First-principles data

SrTiO3 (P63/mmc), +1% uniaxial strain along [1-100] / r²SCAN / volume 12.4 Å^3/atom; vs observed: unstrained SrTiO3 (Pm-3m): volume = 11.91 Å³/atom (diffraction)
orthorhombic LiCu$_{2}$F$_{5}$ (Cmcm), uniaxial strain ε = +2.4% along [001] / PBEsol / maximum distance from F to its first-shell neighbors 2.129 Å / average strain perpendicular to the loading direction -0.575 %
hexagonal InIO$_{3}$ (P6$_{3}$) / r²SCAN+D3(BJ) / near-Fermi-level density of states (DOS, window half-width ≈ 0.2 eV) 0.285 states/eV per atom
delafossite silver aluminate (R-3m), uniaxial strain ε = -2.4% along [0001] / PBEsol / volume 10.8 Å^3/atom; vs observed: unstrained AgAlO2 (P63/mmc): volume = 11.09 Å³/atom (diffraction)
rock-salt titanium nitride (Fm-3m), (001) in-plane biaxial strain of +3% / MEAM (force field) (remark: without LO-TO splitting) / highest-frequency Γ mode without LO–TO splitting 606 cm-1
tetragonal LaNi$_{2}$Sn$_{2}$ (I4/mmm), pressurized to 2 GPa / r²SCAN / volume 20.4 Å^3/atom
trigonal ordered CdSe$_{0.25}$Te$_{0.75}$ (P3m1), (0001) in-plane biaxial strain of +1% / r²SCAN / a-axis lattice constant 4.607 Å / unit-cell parameter c 14.81 Å / crystal density 5.559 g/cc / mean nearest-neighbour distance 2.780 Å / shortest center-to-vertex distance in the Se coordination polyhedron 2.666 Å / maximum distance from Se to its first-shell neighbors 2.751 Å
GeS, sheet / PBEsol / a-axis lattice constant 3.735 Å / mean nearest-neighbour distance 2.375 Å / out-of-plane distance between the outermost atoms 2.421 Å / shortest center-to-vertex distance in the S coordination polyhedron 2.375 Å / maximum distance from S to its first-shell neighbors 2.504 Å